DFT results

## alpha-VIr (space group Cmmm)
vdW-DF-cx results
a-axis lattice constant: 5.768 angstrom
lattice parameter b: 6.686 angstrom
lattice parameter c: 2.786 angstrom
experimental value: a = 5.791, b = 6.756, c = 2.796 Å (diffraction, on the paper's own axes)

## Ba3GeS5 (space group Pnma)
revTPSS results
a-axis lattice constant: 12.027 angstrom
lattice parameter b: 9.610 angstrom
lattice parameter c: 8.600 angstrom
experimental value: a = 12.053, b = 9.55, c = 8.598 Å (296 K, diffraction, on the paper's own axes)

## clinopyroxene CaFeSi2O6
PBE+U results
a-axis lattice constant: 9.979 angstrom
lattice parameter b: 9.156 angstrom
lattice parameter c: 5.333 angstrom
β: 105.34 degrees
experimental value: a = 9.843, b = 9.007, c = 5.24 Å (1.4 K, powder neutron diffraction, on the paper's own axes)

## orthorhombic ZnGeN2 (space group Pna21)
RPBE results
a-axis lattice constant: 5.554 angstrom
lattice parameter b: 6.552 angstrom
lattice parameter c: 5.289 angstrom
experimental value: a = 6.44, b = 5.467, c = 5.191 Å (ordered orthorhombic, wurtzite-derived, Pna21 setting, x-ray diffraction, on the paper's own axes)

## LiFePO4 (space group Pnma)
PBEsol results
a-axis lattice constant: 10.220 angstrom
lattice parameter b: 5.969 angstrom
lattice parameter c: 4.673 angstrom
experimental value: a = 10.336, b = 6.007, c = 4.695 Å (powder X-ray diffraction, on the paper's own axes)

## ZnAl2O4 spinel (space group Fd-3m)
HSE06+D3 results
a-axis lattice constant: 8.023 angstrom
experimental value: a = 8.085 Å (diffraction)

## EuF2 (space group Fm-3m)
vdW-DF-cx results
a-axis lattice constant: 5.791 angstrom
experimental value: a = 5.8 Å (fluorite, 298 K)

## D019 YAl3 (space group P63/mmc)
r²SCAN+rVV10 results
a-axis lattice constant: 6.267 angstrom
lattice parameter c: 4.585 angstrom
experimental value: a = 6.276, c = 4.582 Å (Ni3Sn type, single crystal, X-ray diffraction)

## C15 ErPt2
HSE06 results
a-axis lattice constant: 7.594 angstrom
experimental value: a = 7.575 Å (diffraction)

## tetragonal Nb5Ge3
PBE+D3 results
a-axis lattice constant: 10.114 angstrom
lattice parameter c: 5.092 angstrom
experimental value: a = 10.14, c = 5.15 Å (W5Si3 type, phase composition given as NbGe0.54)

## tetragonal Mn2Sb (space group P4/nmm)
HSE06 results
a-axis lattice constant: 4.313 angstrom
lattice parameter c: 6.548 angstrom
experimental value: a = 4.078, c = 6.557 Å (tetragonal Cu2Sb-type)

## K2WO4 (space group C2/m)
PBE0 results
a-axis lattice constant: 12.455 angstrom
lattice parameter b: 6.198 angstrom
lattice parameter c: 7.609 angstrom
β: 116.23 degrees
experimental value: a = 12.39, b = 6.105, c = 7.56 Å (crystal structure determination, on the paper's own axes)